Computed values

formula, symmetry, system, method, remark, result, lab value
ordered CdS0.5Te0.5, P-4m2, -, DFT-PBE, -, density 5.154 g/cm³; mean distance to the nearest neighbour 2.672 Å; lattice constant a 4.447 Å; lattice constant c 6.263 Å; mean distance from the Cd site to its first shell of neighbours 2.619 Å, -
WGa3, I4/mmm, -, PW91, -, density of states within about 0.2 eV of the Fermi level 0.746 states/eV per atom; mean Fermi velocity 3.434 10⁵ m/s, -
Sn2SiGeO8, Pmmm, -0.5% biaxial strain in the (001) plane, DFT-PBEsol, -, longest distance from Sn to its first shell of neighbours 2.046 Å; strain normal to the (001) plane 0.185 %, -
WZrS4, -, sheet, DFT-PBE, -, density of states within about 0.2 eV of the Fermi level 0.589 states/eV per atom, -
HfNb4C2N3, R3m, +1.6% equibiaxial strain in (0001), DFT-PBEsol, -, "density of states within about 0.2 eV of the Fermi level 0.375 states/eV per atom; energy relative to the unstrained cell 8.457 meV/atom; mean in-plane stress, positive in tension 7.706 GPa", -
SrAl2Si2, P-3m1, -, PW91, -, volume 22.9 Å³/atom, -
Ni3Pb2S2, R-3m, +1% equibiaxial strain in (0001), PET-OMat-S (machine-learned potential), -, "energy relative to the unstrained cell 1.066 meV/atom; mean in-plane stress, positive in tension 0.933 GPa", -
BaMgC2O6, R-3c, under 8 GPa pressure, PET-OMAD-S (machine-learned potential), -, volume 11.0 Å³/atom, BaMgC2O6 (R32) at ambient pressure: volume 12.21 Å³/atom (diffraction)
Li2PbSn, P4/mmm, [110] axis strained uniaxially by +3%, vdW-DF-cx, -, volume 21.6 Å³/atom, -
CuO, P42/mmc, -0.75% equibiaxial strain in (001), DFT-PBEsol, -, density of states within about 0.2 eV of the Fermi level 0.568 states/eV per atom; mean Fermi velocity 2.915 10⁵ m/s, -
ordered CdS0.75Se0.25, R3m, +1% equibiaxial strain in (0001), DFT-PBE, -, mean electron mass 0.09 m_e, -
AuCu3-type YSn3, Pm-3m, -, DFT (r2SCAN), -, density of states within about 0.2 eV of the Fermi level 0.521 states/eV per atom; shear modulus (Hill average) 17.79 GPa; Young's modulus (Hill average) 48.76 GPa; elastic constant C11 74.40 GPa; elastic constant C12 57.09 GPa; elastic constant C44 28.69 GPa, -
ordered Sn0.1Ge0.7Si0.2, R3m, +1% equibiaxial strain in (0001), DFT-PBE, doubtful, density of states within about 0.2 eV of the Fermi level 0.043 states/eV per atom, -
Li2PtH4, I4/mmm, -, MACE-MPA-0 (machine-learned potential), -, volume 10.0 Å³/atom, -
BiSb, P63mc, -, DFT (LDA), -, energy of formation 0.18 eV/atom, -
TiO2, P3221, +1.6% equibiaxial strain in (0001), DFT-PBEsol, -, "energy relative to the unstrained cell 1.935 meV/atom; mean in-plane stress, positive in tension 1.098 GPa", -